We ran DFT (LDA) on a neutral Ni-on-Co antisite in NiCoSi4 (R-3m) (24-atom cell) and found that its electronic DOS in a window of about ±0.4 eV centered on the Fermi energy is 0.197 states/eV per atom.
We ran DFT-PBEsol on Hf₂TiSiO₈ (I4̄m2) and found that its density ρ is 6.848 g/cc, its average nearest-neighbor distance is 1.780 angstrom, its a is 6.652 angstrom, its c-axis length is 6.147 angstrom, its average distance between Si and its 4 nearest neighbours is 1.643 angstrom and its average distance between Ti and its 4 nearest neighbours is 1.786 angstrom.
Measurements on Si0.5Ge0.5 (alloy, amorphous) find an optical gap of 1.45 eV (film, hydrogenated a-Si,Ge:H, about 50 at.% Ge, glow discharge, Tauc plot). When the (100) surface of SiGe (Pmma) (9.9 Å film, hydrogen-capped) is calculated with HSE03, the theoretical VBM–CBM gap is 1.6 eV.
We ran PBE0@PBE on InGaS₃(112̄0) surface (R3c) (9.5 Å film) and found that its CBM depth below vacuum is 4.9 eV.
When a sheet of ZnSiS3 (R3m) (1 layer) is calculated with optB88-vdW (remark: doubtful), the E_vac − EF is 6.5 eV.
We ran DFT-PBEsol on a neutral S vacancy defect (site 3 of 3) in Mo₄GaSe₄S₄ (Cm) (26-atom cell) and found that its net spin magnetisation per cell is 0.594 μB and its maximum local spin moment is 0.094 μB.
As measured, BaSnO3 (Pm-3m) has a band gap of 3.15 eV (powder, diffuse reflectance). We ran DFT-PBEsol on cubic BaSnO3 (Pm-3m) and found that its theoretical maximum bandgap in the neighbourhood of the Fermi energy is 0.351 eV and its theoretical E_LUMO − E_HOMO is 0.351 eV.
As measured, SiO2 (amorphous) has an electron affinity of 0.9 eV (300 K, approximate). When the (0001) face of low quartz (SiO₂) (7.3 Å film) is calculated with PBE+D3, the CBM depth below vacuum is 4.8 eV.
We ran r2SCAN+rVV10 on a S-for-N substitution in CrN (I4/mmm) (1 in 16) and found that its electronic DOS in a window of about ±0.4 eV centered on the Fermi energy is 0.149 states/eV per atom, its electron spin polarization in an energy window around EF is 6.63 %, its net spin magnetisation per cell is 0.523 μB and its maximum local spin moment is 2.317 μB.
We ran PBE+D3(BJ) on HfZrTaVTe₈ (P2/m) (remark: doubtful: the cell and its end members may not have kept one structure) and found that its ΔH_mix relative to HfZrTa₂Te₈ (P2/m) and HfZrV₂Te₈ (P2/m) is -5.149 meV per atom.
When a neutral Nb vacancy defect in NbP (I4₁md) (36-atom cell, P-rich) is calculated with PET-MAD-S 1.6 (machine-learned potential), the energy of formation is 1.1 eV.
When C2/c FeSiO₃ clinopyroxene(001) surface (5.0 Å film) is calculated with PBE0, the maximum local spin moment is 3.446 μB.
When ordered ZnSe₀.₂₅S₀.₅Te₀.₂₅ (Amm2) is calculated with optB88-vdW, the V/N is 24 Å^3/atom.
When NbMoCN (P3m1) is calculated with DFT-PBEsol, the a is 2.903 angstrom and the c-axis length is 5.742 angstrom.
When ordered Hf₀.₅Zr₀.₅ (R3̄m) is calculated with DFT-PBE, the a is 3.187 angstrom and the c-axis length is 15.62 angstrom.
We ran DFT-PBE on chalcopyrite-type CuInTe₂(110) surface (8.7 Å film) and found that its CBM depth below vacuum is 3.8 eV.